| Formula | Symmetry | Case | Theory | Volume per atom [Å3/atom] | lab value |
|---|---|---|---|---|---|
| monoclinic IrAgCu2 | P2/m | - | optB86b-vdW | 13.8 | - |
| tetragonal La2CoPt3Ge4 | P-4m2 | ferromagnetic (100) sheets with alternating magnetization | PBEsol | 18.6 | - |
| orthorhombic ZrCrSb | Pnma | - | PET-OMat-S (machine-learned potential) | 19.2 | - |
| Ag4CuIn | F-43m | - | MACE-MPA-0 (machine-learned potential) | 19.5 | - |
| MgSnS2 | P4/nmm | - | r2SCAN | 22.2 | - |
| KCN | Cc | at 0.5 GPa | PBEsol | 21.6 | - |
| triclinic Cr4Al11 | P-1 | uniaxial strain ε = +1.2% along [100] | MACE-MPA-0 (machine-learned potential) | 14.8 | - |
| cubic Ti3Ru | Fm-3m | - | AM05 | 14.9 | - |
| rhombohedral ordered InAs0.2Sb0.8 | R3m | +1.5% (0001) biaxial strain | r2SCAN | 34.6 | - |
| tetragonal ordered CdS0.25Se0.5Te0.25 | P-4m2 | uniaxial strain ε = +0.5% along [001] | Stillinger-Weber (force field) | 28.4 | - |
| monoclinic ordered Sb2AsTe0.5S1.5 | Cm | - | HSE06+D3 | 25.7 | - |
| rhombohedral Rb2KAg3Bi2 | R-3m | - | r2SCAN | 34.4 | - |
| cubic W3Pb | Pm-3n | +1% (111) biaxial strain | r2SCAN | 17.5 | - |
| TaRh2 | Cmcm | - | r2SCAN | 15.1 | - |
| tetragonal Pd9AlSn2 | P4/mmm | - | r2SCAN | 15.6 | - |
| trigonal LaLiCdAs2 | P3m1 | - | PBEsol | 23.3 | - |
| rock-salt GaTe | Fm-3m | - | LDA | 24.4 | GaTe (C2/m): volume = 29.94 Å³/atom (diffraction) |
| monoclinic SrMnCl4 | P2/m | - | r2SCAN+rVV10 | 26.8 | - |
| theta-Al2Cu | I4/mcm | - | OFR2 | 14.3 | volume = 14.96 Å³/atom (diffraction) |
| trigonal Mn4Ga2GeC | P-3m1 | - | r2SCAN | 13.2 | - |
| tetragonal Ba2MgCd4Al3 | P-4m2 | - | r2SCAN | 26.6 | - |
| trigonal Nb2Ru | P-3m1 | - | r2SCAN | 16.4 | - |
| cubic MgMo5Se8 | F-43m | - | B1WC | 20.9 | - |
| monoclinic LuTaSe4 | P2/c | pressure: 2 GPa | PET-OMat-S (machine-learned potential) | 24.0 | - |
| orthorhombic CdPbAs2 | Ama2 | - | MACE-MPA-0 (machine-learned potential) | 30.9 | - |
| BaSnO2 | Pmmn | - | r2SCAN+rVV10 | 23.7 | - |
| tetragonal Ti4PtGa | I422 | - | PBEsol | 16.2 | - |
| monoclinic ordered AlGaS2.5Se0.5 | C2 | +0.75% (001) biaxial strain | PBEsol | 18.2 | - |
| trigonal Fe3Co4Ge2 | P-3m1 | - | PBEsol | 11.2 | - |
| rhombohedral Pd6Cd | R-3 | - | HSE06 | 15.6 | - |
| tetragonal Ti8ZnC4 | I4/m | - | r2SCAN | 13.4 | - |
| hexagonal In2Se | P63/mmc | - | PBEsol | 26.9 | - |